1. CN3Nb2Ti2 [P2/m], on the lattice of Nb2Mo2CN3: GGA-PBEsol density of states within about 0.2 eV of the Fermi level 0.481 states/eV per atom
2. Al2SSe3Sn2 [Fmm2]: r²SCAN density of states within about 0.2 eV of the Fermi level 0.258 states/eV per atom
3. BSbSi2 [I-42d]: LDA density of states within about 0.2 eV of the Fermi level 0.078 states/eV per atom
4. BaGeMn [P4/nmm], -3% biaxial strain in the (100) plane, other dimensions held: TM density of states within about 0.2 eV of the Fermi level 0.920 states/eV per atom, spin polarisation near the Fermi level -32.03 %, largest spin moment on one atom 3.590 μB [experiment: unstrained BaGeMn (P4/nmm): ordered moment = 3.7 μB (for Mn, by neutron diffraction)]
5. PtRu2 [R32]: HSE06 density of states within about 0.2 eV of the Fermi level 0.766 states/eV per atom
6. As2BiGaIn2 [Cm]: GGA-PBEsol density of states within about 0.2 eV of the Fermi level 0.056 states/eV per atom, shear modulus (Hill average) 23.37 GPa, Young's modulus (Hill average) 60.67 GPa, Poisson's ratio (Hill average) 0.298, longitudinal speed of sound in a polycrystal 3.602 km/s, transverse speed of sound in a polycrystal 1.932 km/s
7. AlMo2Rh [Pmmm]: rSCAN density of states within about 0.2 eV of the Fermi level 0.544 states/eV per atom, mean Fermi velocity 4.546 10⁵ m/s
8. In2Te [Cmcm], -1% biaxial strain in the (100) plane: r²SCAN density of states within about 0.2 eV of the Fermi level 0.353 states/eV per atom, energy relative to the unstrained cell 1.127 meV/atom, mean in-plane stress, positive in tension -0.578 GPa
9. Bi2Te3-type In2Te3 [R-3m], +1.5% uniaxial strain along [11-20]: optB88-vdW (remark: doubtful: the result may owe much to the strain of another method's geometry) density of states within about 0.2 eV of the Fermi level 0.307 states/eV per atom
10. GeMg4Rh2Sn [P-6m2]: optB88-vdW density of states within about 0.2 eV of the Fermi level 0.355 states/eV per atom
11. CuNi [R-3m]: TM density of states within about 0.2 eV of the Fermi level 1.029 states/eV per atom, mean Fermi velocity 2.941 10⁵ m/s, spin polarisation near the Fermi level -62.43 %, largest spin moment on one atom 0.460 μB
12. TaAl [Cmcm]: r²SCAN density of states within about 0.2 eV of the Fermi level 0.451 states/eV per atom, mean Fermi velocity 5.321 10⁵ m/s
13. Al3FeTaZr [R3m]: AM05 density of states within about 0.2 eV of the Fermi level 0.866 states/eV per atom, spin polarisation near the Fermi level -11.00 %, largest spin moment on one atom 1.602 μB
14. IrTiW2 [P42/mmc], on the lattice of TiV2Ir: HSE06 density of states within about 0.2 eV of the Fermi level 0.606 states/eV per atom
15. Hg2Zn [P-3m1]: optB88-vdW (remark: doubtful: it relaxed to a cell whose proportions differ from the given one's by over 8%) density of states within about 0.2 eV of the Fermi level 0.305 states/eV per atom, mean Fermi velocity 11.91 10⁵ m/s
16. Au4V [I4/mmm], +3% biaxial strain in the (001) plane: optB88-vdW density of states within about 0.2 eV of the Fermi level 0.674 states/eV per atom
17. B4ScW2 [Immm]: HSE06 density of states within about 0.2 eV of the Fermi level 0.150 states/eV per atom
18. IrPt3 [Pmmm]: r²SCAN density of states within about 0.2 eV of the Fermi level 1.502 states/eV per atom, mean Fermi velocity 3.215 10⁵ m/s, Drude plasma energy (mean over directions) 6.646 eV, resistivity times mean free path, ρλ (mean over directions) 4.947 10⁻¹⁶ Ω m²
19. AlNbTiW [P4mm], at 5 GPa: GGA-PBEsol density of states within about 0.2 eV of the Fermi level 0.544 states/eV per atom, mean Fermi velocity 2.897 10⁵ m/s
20. Au3CaMg2 [P4/mmm]: r²SCAN+SOC density of states within about 0.2 eV of the Fermi level 0.332 states/eV per atom
21. C3NbTa4W [P3m1]: HSE06 (remark: doubtful: the k-mesh, or the interpolation on it, may be too coarse) density of states within about 0.2 eV of the Fermi level 0.264 states/eV per atom
22. CaAg2La [Fm-3m], on the lattice of CaMg2La: LDA (VWN) density of states within about 0.2 eV of the Fermi level 0.970 states/eV per atom, mean Fermi velocity 3.686 10⁵ m/s
23. AuIn [I41/amd]: MS2 density of states within about 0.2 eV of the Fermi level 0.404 states/eV per atom
24. HfRuTi2 [P4/mmm]: r²SCAN+rVV10 density of states within about 0.2 eV of the Fermi level 1.016 states/eV per atom, mean Fermi velocity 3.176 10⁵ m/s
25. CoZnSi [P21/m], on the lattice of CoAlSi: AM05 density of states within about 0.2 eV of the Fermi level 0.449 states/eV per atom
26. BaLa2Au [P4mm]: AM05 density of states within about 0.2 eV of the Fermi level 1.279 states/eV per atom, mean Fermi velocity 2.717 10⁵ m/s
27. Ca2Au2PSb [P3m1], at 2 GPa: HSE06 density of states within about 0.2 eV of the Fermi level 0.044 states/eV per atom
28. Ge2Pd2Y [I4/mmm], +1% uniaxial strain along [100], other dimensions held: TPSS density of states within about 0.2 eV of the Fermi level 0.509 states/eV per atom
29. CaPd2Zr2 [I4/mmm]: r²SCAN density of states within about 0.2 eV of the Fermi level 0.506 states/eV per atom, Drude plasma energy (mean over directions) 2.919 eV, Drude plasma energy (in the basal plane) 2.879 eV, Drude plasma energy (along c) 2.998 eV, resistivity times mean free path, ρλ (mean over directions) 24.90 10⁻¹⁶ Ω m², resistivity times mean free path, ρλ (in the basal plane) 26.32 10⁻¹⁶ Ω m²
30. Fe2MnTi3 [P4/mmm], at 8 GPa: r²SCAN+SOC density of states within about 0.2 eV of the Fermi level 0.425 states/eV per atom, largest spin moment on one atom 1.092 μB, largest orbital moment on one atom, in size 0.012 μB
31. silicon telluride [R-3m], on the lattice of Ge2Te3: rev-vdW-DF2 density of states within about 0.2 eV of the Fermi level 0.508 states/eV per atom
32. La2ScSnN [P4/mmm]: HSE06 (remark: doubtful: the average over energy may be far from the value at the Fermi level itself, and can even change the other way) density of states within about 0.2 eV of the Fermi level 0.733 states/eV per atom